compound & symmetry & case & theory & bulk elastic modulus [GPa] & expt. \\
\hline
AlRuBi$_2$O$_6$ & R$\bar{3}$ & - & MACE-MPA-0 (machine-learned potential) & 113 & - \\
BiSb$_3$Te$_6$ & C2/m & - & PET-OMat-S+D3(BJ) (machine-learned potential) & 30 & BiSb3Te6 (alloy, R-3m): bulk modulus = 39 GPa (ultrasonic pulse-echo) \\
OsTiTe & F$\bar{4}$3m & - & DFT-PBEsol & 176 & - \\
Mg$_2$SSe & R3m & - & SevenNet-0 (machine-learned potential) & 49 & - \\
alpha-quartz silicon dioxide & P3$_2$21 & - & Vashishta (force field) & 38 & bulk modulus = 38 GPa (trigonal, polycrystal, 293 K) \\
NbTaC$_2$ & P$\bar{6}$m2 & - & MACE-MPA-0 (machine-learned potential) & 285 & - \\
fluorite-type stannic oxide & Fm$\bar{3}$m & - & DFT-r2SCAN & 227 & SnO2 (P42/mnm): bulk modulus = 205 GPa \\
Heusler SnNi$_2$Li & - & same cell size and shape as MnNi$_2$Sn & DFT-PBE & 98 & - \\